Compound & Space group & Case & Theory & Remark & Result & measured \\
\hline
Sn3Ge7Si6 & R3m & - & MACE-MPA-0 (machine-learned potential) & without LO-TO splitting & highest optical phonon frequency at Γ 391 cm^-1 & - \\
Zr$_3$NbMg$_2$C$_2$ & P3m1 & P3m1 ordering, 17% unlike pairs & MACE-MPA-0 (machine-learned potential) & - & volume 18 Å3/atom & - \\
TaWO$_5$ & C2/c & - & v2-sregTM & - & near-Fermi-level density of states (DOS, window half-width ≈ 0.4 eV) 0.384 states/eV per atom & - \\
Sr$_2$TaPt$_4$Si$_3$ & P$\bar{4}$m2 & - & DFT (r2SCAN) & - & volumetric mass density 10.68 g/cc; average nearest-neighbor distance 2.641 angstrom; unit-cell parameter a 4.342 angstrom; cell parameter along the c axis 10.07 angstrom; mean distance between the strontium site and the 16 closest atoms 3.314 angstrom & - \\
MnCuSi & Cm & - & SevenNet-l3i5 (machine-learned potential) & - & volume 12 Å3/atom & - \\
Zr$_3$TaC$_2$ & Pm & - & MACE-MPA-0 (machine-learned potential) & - & volume 16 Å3/atom & - \\
Mn$_5$Fe$_2$Pt$_7$ & P4/mmm & - & PET-OMat-S (machine-learned potential) & not the ground state & lowest zone-center optical phonon frequency (negative if imaginary) 39.04 cm^-1 & - \\
PdB & I41/amd & - & DFT (PBEsol) & doubtful: the cell is unstable against strain in DFT & elastic constant C$_{11}$ 278.3 GPa; elastic constant C$_{12}$ 185.2 GPa; elastic constant C$_{13}$ 230.5 GPa; elastic constant C$_{33}$ 376.8 GPa; elastic constant C$_{44}$ -46.16 GPa & - \\
YScZn$_6$ & P4/mmm & - & PET-MAD-S 1.6 (machine-learned potential) & - & volume 18 Å3/atom & - \\
ordered Mg$_{0.5}$Zn$_{0.5}$Te$_{0.25}$S$_{0.75}$ & Cm & - & rMS-RPBEl & - & conduction-band effective mass 0.20 mₑ & - \\
BiGaO$_2$S & P4mm & - & DFT (r2SCAN) & - & volume 16 Å3/atom & - \\
La2Pt3In3 & Amm2 & - & MS2 & doubtful: it includes the strain energy of another functional's geometry & ΔE$_f$ -0.7 eV per atom & - \\
La$_2$AlTe & R$\bar{3}$m & - & hybrid DFT (HSE06) & - & Debye temperature from elastic constants 220.9 K & - \\
La$_4$SbAs$_2$Te & P2/m & - & PET-MAD-S 1.6 (machine-learned potential) & - & G$_{VRH}$ 34.71 GPa; E$_{Hill}$ 85.89 GPa; Hill-averaged Poisson ratio 0.237; speed of sound (longitudinal, polycrystalline) 4.037 km s⁻¹; transverse elastic wave velocity in the polycrystal 2.369 km s⁻¹; Debye temperature from elastic constants 246.2 K & - \\
Cr$_8$Ni & I4/mmm & - & PET-OMat-S (machine-learned potential) & - & lowest zone-center optical phonon frequency (negative if imaginary) 104.3 cm^-1 & - \\
K$_2$TlPO$_4$ & Imm2 & - & DFT (r2SCAN) & - & median energy of optical transitions 9.750 eV & - \\
CdCoO$_2$ & P4/mmm & - & DFT (PBEsol) & without LO-TO splitting & highest optical phonon frequency at Γ 454 cm^-1 & - \\
WAlO4 & Cmmm & +0.75% biaxial strain in the (001) plane & MACE-MPA-0 (machine-learned potential) & doubtful: it relaxed to a cell whose proportions differ from the given one's by over 8% & volume 11 Å3/atom & unstrained WAlO4 (C2/m): volume = 9.78 Å³/atom (diffraction) \\
Ni$_9$ZnSb$_2$ & P4/mmm & - & MS0 & doubtful & volume 12 Å3/atom & - \\
C$_{24}$H$_{16}$ & P2$_1$ & under 4 GPa pressure & non-SCC DFTB+LJ (tight binding) & - & hole effective mass (harmonic mean over directions) 6.842 mₑ & - \\
CoNi2CuSn4 & P3m1 & +2.25% shear strain between [0001] and [11-20] & hybrid DFT (HSE06) & - & near-Fermi-level density of states (DOS, window half-width ≈ 0.2 eV) 0.417 states/eV per atom; E$_{strained}$ − E$_{unstrained}$ 2.060 meV/atom; τ$_{shear}$ 1.685 GPa & - \\
Ir5Al6 & Immm & - & DFT (PBEsol) & - & volume 14 Å3/atom & - \\
NbCoNiAl & F$\bar{4}$3m & -1.5% (001) biaxial strain & PBEsol+DMFT & - & calculated bandgap 0.0 eV & - \\
MgZrN$_2$ & P3m1 & - & DFT (PBEsol) & - & G$_{VRH}$ 65.53 GPa; E$_{Hill}$ 174.7 GPa; elastic constant C$_{11}$ 336.6 GPa; elastic constant C$_{12}$ 123.3 GPa; elastic constant C$_{13}$ 76.48 GPa & - \\